DFT-HSE06 predicts that Hf1 O9 Pb3 Sn2 in P-3, no. 147 has a calculated direct gap Eg^dir of 4.06 eV. DFT-r2SCAN gives LaNi2P2 in I4/mmm a V/N of 16.1 Å³/atom. In experiments on LaNi2P2 (I4/mmm), the volume is 15.47 Å³/atom (diffraction). DFT-HSE06 predicts that Ca1 Dy1 N2 Nb1 O4 Ti1 in P2₁, no. 4 (remark: 4f levels left out) has a calculated direct gap Eg^dir of 3.06 eV. r2SCAN+rVV10 gives Ba3NiO4 in I4/mmm a calculated E_gap of 1.99 eV. r2SCAN, with independent particles predicts that Ni5 Te4 in I4/m, no. 87 has a thin-film extinction coefficient (k) at λ = 365 nm of 1.78 and a film refractive index at 365 nm of 1.92. r2SCAN+rVV10 predicts that the (001) surface of K2NaAgAl4S8 in P-1 has a valence band maximum below the vacuum level of 5.25 eV. DFT-r2SCAN gives Ba1 Ge2 Sb2 in P4₂mc, no. 105 a bulk modulus B0 of 40 GPa. DFT-r2SCAN gives a B12 Na1(311) slab in Fm-3m, no. 225 a workfunction of 4.28 eV. r2SCAN+rVV10 gives Ag1 As1 Ge1 O5 in Pna2₁, no. 33 a formation energy per atom of -1.32 eV/atom. r2SCAN's bands fitted to HSE06's (with spin-orbit coupling) gives S1 Te1 Zr1 in P2₁/m, no. 11 (temperature: 600, bands: hse06, doping: 20) a bandgap of the input band structure (HSE06 with spin-orbit coupling, negative if the bands overlap) of 0.08 eV. DFT-r2SCAN predicts that C1 N3 Ti4 in R-3m, no. 166 has a net magnetic moment μ of 0.00 μB per atom. DFT-r2SCAN gives Al3 Ca2 Hf18 N23 in R3m, no. 160 a net magnetic moment μ of 0.00 μB per atom. DFT (LDA) gives Al1 Ba1 Ga1 N2 Na2 O2 in P2/m, no. 10 a bulk modulus B0 of 101 GPa. r2SCAN with the gap of HSE06, with independent particles predicts that Gd1 O6 Sc1 W1 in Pna2₁, no. 33 has a thin-film extinction coefficient (k) at λ = 193 nm of 1.26 and a film refractive index at 193 nm of 2.20. r2SCAN+rVV10 gives Cr3 Fe1 O12 Tb4 in P-1, no. 2 (temperature: 300) (remark: without scattering by spins) a largest principal value of the r2SCAN BTE lattice thermal conductivity tensor at room temperature of 8.33 W/m-K, a κL (avg., isotopically pure, 300 K, r2SCAN-BTE) of 8.04 W/m-K, an a-axis lattice thermal conductivity at room temperature (r2SCAN, phonon BTE) of 7.91 W/m-K, a phonon thermal conductivity along b at room temperature from r²SCAN Boltzmann transport calculations of 7.87 W/m-K and a lattice thermal conductivity along [001] at room temperature obtained by solving the BTE with r2SCAN force constants of 8.31 W/m-K. DFT-r2SCAN predicts that Fe3 Ho2 Si5 in P4/mnc, no. 128 (wavelength: 250, thickness: 10) has a minimum plasma frequency over polarization directions of 0.97 eV, an intermediate principal plasma energy normalized to the largest of 0.57, a R(250 nm) of 43 %, a plasmonic quality factor −ε1/ε2 at 250 nm of 0.00, a CIELAB lightness of 76 and a redness (a*) of 1. DFT-PBEsol predicts that calcite-type aluminium orthoborate (temperature: 300, grain: 20) has a phonon contribution to the thermal conductivity along c at room temperature (Peierls–Boltzmann equation, GGA-PBEsol) of 39.28 W/m-K. r2SCAN+U predicts that Cr1 F3 O3 Rb1 V1 in P2₁/m, no. 11 has a formation energy per atom of -2.74 eV/atom. DFT-r2SCAN gives the (10-17) surface of ScSnP2 in R-3m a workfunction of 4.61 eV. the Boltzmann equation for a metal (on r2SCAN's electron-phonon coupling, with PBEsol's spin-orbit correction) gives Ag2 Lu1 Pd2 in Cmmm, no. 65 (spin-orbit: if heavy) a r2SCAN electron-phonon resistivity at room temperature, SOC-corrected where applicable of 6.86 micro-ohm cm, a phonon-limited resistivity at room temperature along the most conductive direction (r2SCAN, with any spin-orbit correction) of 4.68 micro-ohm cm, a r2SCAN electrical resistivity anisotropy ratio (max/min, including any SOC correction) of 2.27, a conduction-electron mean free path at room temperature calculated with r2SCAN plus any correction for spin-orbit interaction of 41.3 nm, a Drude relaxation time at room temperature (r2SCAN, with any spin-orbit correction) of 46.5 fs and a r2SCAN square-wire resistivity ρ (w = 8 nm, T = 300 K, any SOC correction included) of 16.3 micro-ohm cm. DFT-r2SCAN predicts that Fe₂N (diiron nitride) in P-3m1, no. 164 has a V/N of 10.2 Å³/atom. Experimentally, Fe2N (P-31m) has a volume of 9.75 Å³/atom (diffraction). DFT-r2SCAN gives Ge1 Hg1 K2 Te6 Zn2 in C2/c, no. 15 a V/N of 34.8 Å³/atom. G0W0@r2SCAN gives Zr₂GaC MAX phase a hot-electron lifetime at 2 eV (G0W0) of 8.7 fs, an inelastic mean free path (IMFP) of 2 eV electrons from G₀W₀ of 5.2 nm, an inelastic mean free path (IMFP) of 5 eV electrons from G₀W₀ of 0.8 nm, an inelastic lifetime τ of 2 eV holes in the G0W0 approximation of 6.4 fs and an inelastic scattering length of holes at 2 eV in the G0W0 approximation of 2.0 nm. DFT-r2SCAN predicts that the (100) surface of Ag5Ta3F20 in Cmm2 has a valence band maximum below the vacuum level of 6.99 eV.